Fe4PbGe6 in I-42m by GGA-PBE => calculated gap between filled and empty bands at the mesh's k-points, which can be wider than the band gap (0 if under 0.1 eV) 0.00 eV
LaBiAl2O6 in P4_2/mcm by GGA-PBEsol => lattice constant a 5.309 Å, lattice constant c 7.619 Å, density 7.700 g/cm³, mean distance to the nearest neighbour 2.016 Å, shortest distance from La to its first shell of neighbours 2.472 Å, longest distance from La to its first shell of neighbours 2.890 Å
Ba10InAl10Bi in Pmm2, +2.4% equibiaxial strain in (001), other strain components zero by r²SCAN => calculated band gap 0.0 eV
SnTi2O6 in C222 by GGA-PBE => density 2.677 g/cm³, mean distance to the nearest neighbour 1.832 Å, lattice constant a 5.786 Å, lattice constant b 10.32 Å, lattice constant c 6.448 Å, mean distance from the Sn site to its 4 nearest neighbours 1.953 Å
ordered InP0.5As0.25Sb0.25 in R3m by GFN1-xTB (tight binding) (remark: without LO-TO splitting) => highest zone-center phonon frequency 330 cm⁻¹
Mn2O3 in R-3c, NM calculation by HSE03 => calculated band gap 0.0 eV [experiment: Mn2O3 (ζ, perovskite, P-1): band gap = 0.45 eV (direct)]
CaMg2Bi2 in P-3m1 by r²SCAN => bulk modulus 37 GPa [experiment: bulk modulus = 36 GPa (resonant ultrasound spectroscopy)]
AuCd3 in Pm-3m by PET-OMat-S (machine-learned potential) => bulk modulus 60 GPa
TaAg3 in Pm-3m, fixed TaIr3 cell by GGA-PBE (remark: without LO-TO splitting) => highest zone-center phonon frequency 209 cm⁻¹
CsCoGaF6 in Imma by r²SCAN => largest spin moment on one atom 2.760 μB
AlBN2 in P3m1, uniaxial [11-20] strain of -2% by GGA-PBEsol => mean electron effective mass 0.49 electron masses
Mn4HgPb in P-6m2, -2.4% (10-10) biaxial strain by GGA-PBEsol => volume 16 Å³ per atom
ordered PbS0.5Te0.5 in Pmm2, +3% equibiaxial strain in (100), other strain components zero by GLLB-SC => hole mass (harmonic mean over directions) 0.194 m_e
WTaCN in Pm, +1.5% (001) biaxial strain by GGA-PBEsol => density of states within about 0.4 eV of the Fermi level 0.306 states/eV per atom, energy relative to the unstrained cell 11.17 meV/atom, mean in-plane stress, positive in tension 10.95 GPa
ordered KCl0.5Br0.5 in R-3m, +1% (0001) biaxial strain by GW (G₀W₀@PBE) => calculated smallest direct gap 7.290 eV
PtAuIn4 in R-3m, +0.75% (0001) biaxial strain by SevenNet-l3i5 (machine-learned potential) => volume 24 Å³ per atom
InS, free-standing 2D crystal, uniaxially strained in-plane by +3.2%, normal to a shortest lattice vector, remaining dimensions unchanged by r²SCAN (remark: doubtful) => hole mass (harmonic mean over directions) 2.928 m_e
HfZr2VN2 in Amm2 by GGA-PBE => density of states within about 0.2 eV of the Fermi level 0.520 states/eV per atom
Ba2Ru2N3F3 in Fmm2, uniaxial [100] strain of -0.8% by GGA-PBE => volume 20 Å³ per atom
MoS2, free-standing 2D crystal by GGA-PBE => calculated smallest direct gap 1.665 eV
ordered In0.2Al0.8N in R-3m, -2.25% equibiaxial strain in (0001), other strain components zero by GGA-PBEsol (remark: without LO-TO splitting) => highest zone-center phonon frequency 829 cm⁻¹
KAlTe2 in I4/mcm, +2% equibiaxial strain in (001), other strain components zero by GGA-PBEsol => lowest optical phonon at the zone centre (negative if imaginary) 55.84 cm⁻¹, mean electronic relative permittivity 6.385, long-wavelength refractive index (mean over directions) 2.527
SrSnO3 in Imma by PBE+D3(BJ) (remark: doubtful: it includes the strain energy of another functional's geometry) => formation energy -2.3 eV per atom
Li2NbBiO6 in R-3, +2.25% (0001) biaxial strain by GGA-PBE => energy relative to the unstrained cell 6.413 meV/atom, mean in-plane stress, positive in tension 4.075 GPa
CrFe3 in P4/mmm by LAK (remark: doubtful) => net magnetic moment 1.4 μB per atom
Au2BiSbSe4 in Cc, fixed Au2BiSbS4 cell by HSEsol => calculated band gap 1.4 eV
Ba2AlTaO6 in P4/mmm, +2% equibiaxial strain in (100), other strain components zero by HSE06@PBE => calculated band gap 2.9 eV
KScSn2O6 in Amm2, on the lattice of KScTi2O6 by HSE03 => calculated smallest direct gap 5.304 eV
MoP2 in P6_3/mmc by GGA-PBE => density 5.277 g/cm³, mean distance to the nearest neighbour 2.252 Å, lattice constant a 3.364 Å, lattice constant c 10.14 Å, mean distance from the Mo site to its 6 nearest neighbours 2.425 Å
MoMn3O8 in P2/m, -2% (001) biaxial strain by GGA-PBE => largest spin moment on one atom 2.224 μB, energy relative to the unstrained cell 7.490 meV/atom, mean in-plane stress, positive in tension -5.696 GPa
Gd2CoTiO6 in Fm-3m by r²SCAN => density of states at the Fermi level 0.479 states/eV per atom, spin polarisation near the Fermi level -13.37 %, largest spin moment on one atom 6.877 μB
CoPtNi2 in Cmmm by PET-OMat-S (machine-learned potential) => lowest optical phonon at the zone centre (negative if imaginary) 99.18 cm⁻¹